{"compound": "Cd2SeTe", "space_group": "P3m1, No. 156", "method": "DFT (PBEsol)", "volume [Å^3/atom]": 31.2}
{"compound": "chalcopyrite As2GeMg", "method": "PBE+D3(BJ)", "volume [Å^3/atom]": 24.8}
{"compound": "CdMg3S4", "space_group": "Cm", "method": "DFT (PBEsol)", "volume [Å^3/atom]": 23.1}
{"compound": "Pt", "space_group": "Fm-3m", "method": "DFT (PBE)", "volume [Å^3/atom]": 15.6, "measured": "volume 15.09 Å³/atom (diffraction)"}
{"compound": "BGaLi4Sb2", "space_group": "R-3m, No. 166", "system": "2 + 2 superlattice", "method": "PET-OMat-S (machine-learned potential)", "volume [Å^3/atom]": 17.2}
{"compound": "Si2TiZr", "space_group": "P21/m, No. 11", "method": "DFT (PBEsol)", "volume [Å^3/atom]": 16.0}
{"compound": "AlAs3GaIn2P", "space_group": "R3m, No. 160", "system": "1 + 1 superlattice", "method": "DFT (PBE)", "volume [Å^3/atom]": 25.7}
{"compound": "FeMnNi2", "space_group": "P-6m2, No. 187", "system": "2 + 2 superlattice", "method": "MEAM (force field)", "volume [Å^3/atom]": 11.6}
{"compound": "GeSi", "space_group": "I-4m2, No. 119", "system": "3 + 3 superlattice", "method": "DFT (PBE)", "volume [Å^3/atom]": 22.1}
{"compound": "AlCNbW", "space_group": "P63mc, No. 186", "method": "DFT (PBEsol)", "volume [Å^3/atom]": 13.7}
{"compound": "LuZr", "space_group": "P-3m1, No. 164", "system": "2 + 2 superlattice", "method": "MACE-MPA-0 (machine-learned potential)", "volume [Å^3/atom]": 26.1}
{"compound": "CrNbP4Ta2", "space_group": "Pmn21, No. 31", "system": "2 + 2 superlattice", "method": "PET-OMat-S (machine-learned potential)", "volume [Å^3/atom]": 15.2}
{"compound": "MoS4W", "space_group": "P-6m2, No. 187", "method": "rev-vdW-DF2", "volume [Å^3/atom]": 18.0}
{"compound": "Li2AgSb", "space_group": "F-43m", "method": "DFT (PBEsol)", "volume [Å^3/atom]": 17.6, "measured": "volume 17.83 Å³/atom (diffraction)"}
{"compound": "AsGa2P", "space_group": "P-4m2, No. 115", "system": "2 + 2 superlattice", "method": "PET-OMat-S+D3(BJ) (machine-learned potential)", "volume [Å^3/atom]": 21.5}
{"compound": "AgCoFe2", "space_group": "Pmmm, No. 47", "method": "PET-OMat-S (machine-learned potential)", "volume [Å^3/atom]": 13.3}
{"compound": "S4SeSn2Te3Zr2", "space_group": "Cm, No. 8", "system": "1 + 1 superlattice", "method": "SevenNet-0 (machine-learned potential)", "volume [Å^3/atom]": 28.3}
{"compound": "GeIn3Mg3Si", "space_group": "Pm, No. 6", "system": "1 + 1 superlattice", "method": "PET-MAD-S 1.6 (machine-learned potential)", "volume [Å^3/atom]": 22.7}
{"compound": "Ru2Ni", "space_group": "P-3m1", "method": "DFT (PBEsol)", "volume [Å^3/atom]": 12.6}
{"compound": "Ge2Si2VW", "space_group": "Cmmm, No. 65", "method": "DFT (PBE)", "volume [Å^3/atom]": 14.2}
{"compound": "BrCsI2Sn perovskite", "space_group": "P4/mmm, No. 123", "method": "PET-OMat-S (machine-learned potential)", "volume [Å^3/atom]": 46.9}
{"compound": "GePdPtSi", "space_group": "Pm, No. 6", "system": "1 + 1 superlattice", "method": "DFT (PBE)", "volume [Å^3/atom]": 16.0}
{"compound": "AlLaO6Y2", "space_group": "R3, No. 146", "method": "SevenNet-0 (machine-learned potential)", "volume [Å^3/atom]": 13.9}
{"compound": "MgCuSn", "space_group": "F-43m", "method": "DFT (PBEsol)", "volume [Å^3/atom]": 19.4, "measured": "volume 20.09 Å³/atom (diffraction)"}